Computed values

With HSE06, we obtain for ordered CdSe0.2Te0.8 in Cm, #8 a calculated largest spacing between adjacent energy levels near the Fermi level of 1.383 eV and a calculated electronic gap between occupied and empty levels of 1.383 eV. As measured, CdSe0.2Te0.8 (alloy, F-43m) has a band gap of 1.43 eV (photoluminescence).